ordered WS1.5Se0.5 in P-6m2, no. 187, P-6m2-ordered, unlike-pair fraction 20%
functional: GFN1-xTB (tight binding)
remark: doubtful: it relaxed to a cell whose proportions differ from the given one's by over 8%
cell volume per atom: 17.4 Å³/atom

ordered Hf0.25Ti0.75O2 in Cmmm, no. 65, biaxially strained by -0.75% in the (010) plane
functional: DFT-PBE
remark: doubtful
effective mass of electrons: 1.04 mₑ

ordered W0.5Mo0.5S2 in P-6m2, no. 187, biaxially strained by +0.75% in the (0001) plane
functional: PBE+D3(BJ)
strain energy per atom: 1.759 meV/atom
average in-plane stress (tensile positive): 2.134 GPa

Zn4S3O in P3m1, no. 156, biaxially strained by -1% in the (0001) plane
functional: DFT-PBEsol
cell volume per atom: 17.0 Å³/atom

NaCl-type SrS
functional: GW (G₀W₀@PBE)
theoretical electronic band gap: 4.00 eV
experiment: band gap 4.3 eV (rock salt, indirect)

TlBiS2 in R-3m, no. 166, uniaxial strain ∥ [11-20]: -2.4%
functional: PET-OMat-S (machine-learned potential)
cell volume per atom: 27.5 Å³/atom
experiment: unstrained TlBiS2 (R-3m): volume 26.59 Å³/atom (295 K, diffraction)

Cd2SO4 in P2/c, no. 13
functional: DFT-PBE
E_f: -1.15 eV per atom

D03 Fe3Ga in Fm-3m
functional: MS2
magnetization M: 1.76 μ_B/atom

ordered In1.5Ga0.5O3 in R3, no. 146, shear strain of +2.25% between the [0001] and [11-20] directions
functional: PBE+D3(BJ)
effective mass of electrons: 0.15 mₑ

MnFeAl2 in P4/mmm, -1.5% uniaxial strain along [100], other dimensions held
functional: PET-OMat-S (machine-learned potential)
strain energy per atom: 2.274 meV/atom
σ (uniaxial, tension positive): -3.965 GPa

NbVN2 in Cm
functional: DFT-PBE
cell volume per atom: 9.8 Å³/atom

MnHgSSe in P3m1, no. 156
functional: MACE-MPA-0 (machine-learned potential)
G_Hill: 10.40 GPa
Hill-averaged Young's modulus: 28.91 GPa
single-crystal elastic constant C11: 55.88 GPa
single-crystal elastic constant C12: 38.50 GPa
single-crystal elastic constant C13: 32.47 GPa
single-crystal elastic constant C33: 74.47 GPa